We ran r²SCAN on Sc2InAl2N5 (space group C2/m) (+2% biaxial strain in the (001) plane, other dimensions held) and found that its ⟨dNN⟩ is 2.096 Å, its shortest N–neighbor distance in the first coordination shell is 2.044 Å and its longest N–X distance (X = first-shell neighbor) is 2.406 Å.
We ran GGA-PBEsol on In₂AlGaSe₆ (space group P1, #1) (remark: doubtful) and found that its static k value is 12.
We ran GGA-PBEsol on BaSrZr₂O₆ (space group Imm2, #44) and found that its theoretical Eg is 3.5 eV.
When BeCu₂SnTe₄ (space group I4̄2m, #121) is calculated with PET-OMat-S (machine-learned potential) (remark: without LO-TO splitting), the maximum zone-center phonon frequency (no LO-TO splitting) is 453 cm-1.
When Sc₆AlGaSi₄ (space group C2/m, #12) is calculated with HSE, the density of states N(E) averaged over approximately EF ± 0.4 eV is 0.404 states/eV per atom.
We ran PET-OMat-S (machine-learned potential) on Cu₂AuIn₂ (space group P3m1, #156) and found that its lowest zone-center optical phonon frequency (negative if imaginary) is 51.37 cm-1.
We ran WC on Cu₃InRh₂O₆ (space group C2/m, #12) (remark: doubtful: it includes the strain energy of another functional's geometry) and found that its formation enthalpy is -0.9 eV per atom.
We ran r²SCAN on Mo₄SnPN₂ (space group P6̄m2, #187) and found that its formation enthalpy is -0.2 eV per atom.
When W₂Se₃Te (space group P3m1, #156) (+3% biaxial strain parallel to (0001)) is calculated with GW (G0W0 from PBEsol), the theoretical Eg is 0.7 eV.
When RuRh₃Al₄ (space group P4/mmm, #123) (in the RuCo₃Al₄ lattice) is calculated with HSE (remark: without LO-TO splitting), the maximum zone-center phonon frequency (no LO-TO splitting) is 501 cm-1.
We ran PBEsol+SOC on NaFeO₃ (space group R3̄c, #167) (remark: not the ground state) and found that its maximum site-projected spin moment is 2.063 μ_B and its maximum absolute m_orb over all atomic sites is 0.003 μ_B.
In experiments on NiS2 (vaesite, Pa-3), the band gap is 0.3 eV (300 K, approximate value). We ran HSE06+D3(BJ) on nickel disulphide (NiS₂) (space group P3̄m1, #164) and found that its theoretical Eg is 0.0 eV.
When Cd₅HgSSe₅ (space group R3, #146) is calculated with PET-MAD-S 1.6 (machine-learned potential), the Voigt–Reuss–Hill shear modulus is 14.34 GPa, the aggregate Young's modulus Y (VRH) is 39.23 GPa, the elastic modulus C11 is 69.83 GPa, the elastic modulus C12 is 41.29 GPa, the elastic modulus C13 is 35.78 GPa and the elastic modulus C33 is 78.39 GPa.
In the lab, unstrained Ag3Sn (Pmmn) shows a volume of 18.49 Å³/atom (diffraction). When epsilon-Ag₃Sn (-1% biaxial strain parallel to (001)) is calculated with r²SCAN, the mean atomic volume is 19 Å³ per atom.
When MgHfIrAl (space group F4̄3m, #216) is calculated with TM, the formation enthalpy is -0.6 eV per atom.
When Ir₃Pt (space group P4/mmm, #123) is calculated with vdW-DF-C09, the theoretical Eg is 0.0 eV.
We ran r2SCAN+D3(BJ) on Cs₂SnCl₄Br₂ (space group C2/m, #12) (remark: without LO-TO splitting) and found that its maximum zone-center phonon frequency (no LO-TO splitting) is 288 cm-1.
When ZnSiN2 (space group R3m) is calculated with DFT-LDA (remark: without LO-TO splitting), the maximum zone-center phonon frequency (no LO-TO splitting) is 1024 cm-1.
When Fe₃Al₂Si (space group P3̄m1, #164) is calculated with PET-OMat-S (machine-learned potential), the Voigt–Reuss–Hill shear modulus is 103.3 GPa, the aggregate Young's modulus Y (VRH) is 261.6 GPa, the elastic modulus C11 is 349.1 GPa, the elastic modulus C12 is 119.8 GPa, the elastic modulus C13 is 92.62 GPa and the elastic modulus C33 is 367.6 GPa.
When YGaCO (space group P6₃mc, #186) is calculated with HSE, the theoretical minimum direct band gap is 3.523 eV, the harmonic mean of the directional hole effective masses is 0.459 m_0, the Voigt–Reuss–Hill shear modulus is 101.0 GPa, the aggregate Young's modulus Y (VRH) is 250.2 GPa, the elastic modulus C11 is 308.4 GPa and the elastic modulus C12 is 81.98 GPa.
When ZnCN2 (space group R-3m) is calculated with r²SCAN, the me* is 0.67 m_0.
When CaNaSCl (space group R3m, #160) is calculated with rVV10, the lowest zone-center optical phonon frequency (negative if imaginary) is 99.90 cm-1.
When TaWN2 (space group Cmc21) is calculated with GGA-PBEsol, the mean atomic volume is 10 Å³ per atom.
We ran SCAN+rVV10 on strontium aluminum niobate (Sr₂AlNbO₆) (space group P4/mmm, #123) and found that its harmonic mean of the directional hole effective masses is 1.253 m_0.
When VRu₃ (space group Pm3̄m, #221) is calculated with MACE-MPA-0 (machine-learned potential) (remark: without LO-TO splitting), the maximum zone-center phonon frequency (no LO-TO splitting) is 146 cm-1.
When CsGaGeBrCl₅ (space group P1, #1) (in the RbGaGeBrCl₅ lattice) is calculated with HSE, the theoretical minimum direct band gap is 4.192 eV.
We ran DFT-LDA on MgScAu₂ (space group P6₃/mmc, #194) and found that its density of states N(E) averaged over approximately EF ± 0.2 eV is 0.637 states/eV per atom and its relative energy vs. the Fm3̄m polymorph is 58.91 meV/atom.
When InAl2P3 (space group I-4m2) is calculated with HSE, the theoretical Eg is 2.3 eV.
When Al₅P₃BiSb (space group R3m, #160) (+1.8% [11̄00]/[0001] shear strain) is calculated with PET-MAD-S 1.6 (machine-learned potential) (remark: without LO-TO splitting), the maximum zone-center phonon frequency (no LO-TO splitting) is 449 cm-1.
When CrHfAs₂ (space group P3̄m1, #164) (-1% biaxial strain parallel to (0001)) is calculated with HSE, the mean atomic volume is 18 Å³ per atom.
We ran DFT-LDA on TaTiMo10 (space group C2/m) and found that its density of states N(E) averaged over approximately EF ± 0.4 eV is 0.526 states/eV per atom.
When GaAl₂B₂P₅ (space group R3m, #160) is calculated with r²SCAN, the density is 2.954 g cm⁻³, the ⟨dNN⟩ is 2.141 Å, the lattice constant a is 3.607 Å, the c lattice constant is 44.92 Å and the first-shell ⟨d⟩ at the P site is 2.217 Å.